Formula; Space group; Case; Method; Remark; Result; measured
R8 Ge; R-3; neutral Ge interstitial, 32-atom cell; GFN1-xTB (tight binding); -; density of electronic states g(E) within roughly 0.4 eV on either side of the Fermi level 0.256 states/eV per atom; -
CrB-type NbB; Cmcm; nitrogen-on-boron substitution (N_B), 1 in 14; DFT (PBEsol); -; density of electronic states g(E) within roughly 0.4 eV on either side of the Fermi level 0.292 states/eV per atom; -
ZrAs₂; Pnma; germanium-on-arsenic substitution (Ge_As) (7-fold site), 6.25% Ge; DFT (PBEsol); -; density of electronic states g(E) within roughly 0.4 eV on either side of the Fermi level 0.228 states/eV per atom; -
Na₂Au; I4/mcm; -; r2SCAN+D3(BJ)-ATM; -; density of electronic states g(E) within roughly 0.4 eV on either side of the Fermi level 0.283 states/eV per atom; -
TaSe2; P63/mmc; As substituting for Se, 1 in 16; rev-vdW-DF2; -; density of electronic states g(E) within roughly 0.4 eV on either side of the Fermi level 0.671 states/eV per atom; -
Heusler NbRu₂Al; -; neutral niobium antisite on the aluminum site (Nb_Al), 32-atom cell; DFT-LDA; doubtful; density of electronic states g(E) within roughly 0.4 eV on either side of the Fermi level 0.252 states/eV per atom; -
Ca₂Y₂CAs₂; P-6m2; selenium-on-arsenic substitution (Se_As), 12.5% Se; DFT (PBE); doubtful; density of electronic states g(E) within roughly 0.4 eV on either side of the Fermi level 0.245 states/eV per atom; -
CoSi₂; R-3m; palladium-on-cobalt substitution (Pd_Co), under -1% of biaxial strain in the (111) plane, 1 in 8; DFT (PBEsol); -; density of electronic states g(E) within roughly 0.4 eV on either side of the Fermi level 0.313 states/eV per atom; -
SnGeSi; P3m1; -; r2SCAN+SOC; -; density of electronic states g(E) within roughly 0.4 eV on either side of the Fermi level 0.045 states/eV per atom; -
ZrTaNb₂N₄; P-6m2; -; DFT (PBEsol); -; density of electronic states g(E) within roughly 0.4 eV on either side of the Fermi level 0.257 states/eV per atom; -
HfTi2N3; Immm; C substituting for N (site 1 of 2), 16.7% C; revPBE; -; density of electronic states g(E) within roughly 0.4 eV on either side of the Fermi level 0.372 states/eV per atom; -
α-Tl; -; substitutional tin (Sn_Tl), 1 in 36; r2SCAN meta-GGA; -; density of electronic states g(E) within roughly 0.4 eV on either side of the Fermi level 0.398 states/eV per atom; -
Hf3Ti3C2N4; Cm; neutral Hf vacancy (next to 3 C and 3 N), 36-atom cell; r2SCAN+SOC; -; density of electronic states g(E) within roughly 0.4 eV on either side of the Fermi level 0.237 states/eV per atom; -
CaZrCo₄Si₄; C2/m; neutral cobalt-site vacancy (V_Co) (site 1 of 2), 30-atom cell; DFT (PBE); -; density of electronic states g(E) within roughly 0.4 eV on either side of the Fermi level 0.577 states/eV per atom; -
Ti₂Ag; I4/mmm; neutral titanium antisite on the silver site (Ti_Ag), under +2% of biaxial strain in the (001) plane, 27-atom cell; DFT (PBEsol); -; density of electronic states g(E) within roughly 0.4 eV on either side of the Fermi level 0.892 states/eV per atom; -
TaWMoN3; P3m1; Hf substituting for W, 1 in 4; DFT (PBEsol); -; density of electronic states g(E) within roughly 0.4 eV on either side of the Fermi level 0.382 states/eV per atom; -
YRh2; Fd-3m; neutral B interstitial, 24-atom cell; DFT (PBEsol); -; density of electronic states g(E) within roughly 0.4 eV on either side of the Fermi level 0.711 states/eV per atom; -
Heusler LiPd₂Ge; Fm-3m; neutral palladium-site vacancy (V_Pd), 32-atom cell; DFT (PBEsol); -; density of electronic states g(E) within roughly 0.4 eV on either side of the Fermi level 0.402 states/eV per atom; -
Si₅C; I-4m2; cobalt-on-silicon substitution (Co_Si) (site 2 of 3), 1 in 45; r2SCAN meta-GGA; doubtful: this method may have relaxed the cell to another structure than the given one; density of electronic states g(E) within roughly 0.4 eV on either side of the Fermi level 0.149 states/eV per atom; -
La₃Ac; Pm-3m; -; r2SCAN meta-GGA; -; "density of electronic states g(E) within roughly 0.4 eV on either side of the Fermi level 1.622 states/eV per atom; ΔE_mix vs. Fm-3m Ac and Fm-3m La 4.954 meV/atom"; -
LaPdGa₃; I-4m2; neutral gallium-site vacancy (V_Ga) (5-fold site), 25-atom cell; DFT-LDA; -; density of electronic states g(E) within roughly 0.4 eV on either side of the Fermi level 0.554 states/eV per atom; -
C15 ZrFe₂; Fd-3m; -; DFT (PBE); -; "density of electronic states g(E) within roughly 0.4 eV on either side of the Fermi level 0.927 states/eV per atom; spin polarization near E_F -14.38 %; highest spin magnetic moment among all atomic sites 1.773 μ_B"; ordered moment 2.11 μB (for Fe, leaving out a diffuse negative magnetisation, at 4.2 K, by polarised neutron diffraction, on a single crystal)
Pt2Y; Fd-3m; neutral N interstitial, 24-atom cell; r2SCAN meta-GGA; -; density of electronic states g(E) within roughly 0.4 eV on either side of the Fermi level 0.528 states/eV per atom; -
AgCuNiSn; Pm; -; rev-vdW-DF2; -; density of electronic states g(E) within roughly 0.4 eV on either side of the Fermi level 0.438 states/eV per atom; -